PET-OMat-S+D3(BJ) (machine-learned potential) run on C12H14N4O2 [P21/c] finished: volume = 9.0 A^3/atom [expt.: volume = 9.33 Å³/atom (288 K, diffraction)]
LDA run on NaBaVF6 [P312], under biaxial strain of +1% in the (0001) plane finished: calculated band gap = 0.00 eV
DD-r2SCANH run on C14H12O8S4 [P-1], -0.5% uniaxial strain along [001] finished: calculated lowest direct bandgap = 2.784 eV
GGA-PBEsol run on Sc2SiO5 [Pnma] finished: strong optical absorption onset E_onset at 10 μm⁻¹ = 4.773 eV, reflectivity R(λ = 589 nm) = 11.04 %, real part of the complex refractive index at 589 nm = 1.996, absorption index k at 589 nm = 0.000, real part of the complex refractive index at 193 nm = 2.305, absorption index k at 193 nm = 1.048 [expt.: Sc2SiO5 (monoclinic C2/c): refractive index = 1.84 (single crystal, middle principal value)]